At the r2SCAN+rVV10 level, HgSnBi₂ (space group R3̄m) shows a formation energy per atom of 0.1 eV per atom.
At the r²SCAN level, ordered Cd₀.₄Zn₀.₆O (space group P4/mmm) shows a formation energy per atom of -1.3 eV per atom.
At the r²SCAN level, HfMn₄P₂ (space group P4₂/mnm) shows a volumetric mass density of 8.48 g/cc, an energy relative to competing phases of 59 meV/atom, an E_coh per atom of 4.36 eV per atom and a DOS at the Fermi level of 0.73 per eV per atom.
At the r²SCAN level, SrIn₂GeO₆ (space group I4₁/acd) shows a formation energy per atom of -2.2 eV per atom.
According to r2SCAN+U, Mn₂MoO₆ (space group P1̄) has a volume per atom of 11 Å³ per atom.
At the r2SCAN+rVV10 level, BiGaZrO₅ (space group I4/mmm) shows a volumetric mass density of 6.28 g/cc, an energy relative to competing phases of 179 meV/atom and an E_coh per atom of 5.57 eV per atom.
According to r2SCAN+rVV10, Cu₂Ni₃S₄ (space group P2₁/c) has a volumetric mass density of 5.82 g/cc, an energy relative to competing phases of 66 meV/atom, an E_coh per atom of 4.27 eV per atom and a DOS at the Fermi level of 0.25 per eV per atom.
According to r²SCAN, CaMn₂GeN₄ (space group Pm) has a volume per atom of 11 Å³ per atom.
According to r²SCAN, Ag₂ZnRuO₄ (space group C2/c) has a volumetric mass density of 7.28 g/cc, an energy relative to competing phases of 9 meV/atom and an E_coh per atom of 4.02 eV per atom.
At the r²SCAN level, Mn₆CoGe(122) surface (space group Amm2) shows a surface formation energy of 1.5 J/m².
When BaCeO3 (Pnma) is measured, the volume is 17.02 Å³/atom (298 K, diffraction). According to HSE06, orthorhombic barium cerate (space group Pnma) has a volume per atom of 17 Å³ per atom.
At the r²SCAN level, CaLaScHfO6 (space group P21) shows a volumetric mass density of 6.33 g/cc, an energy relative to competing phases of 5 meV/atom and an E_coh per atom of 7.08 eV per atom.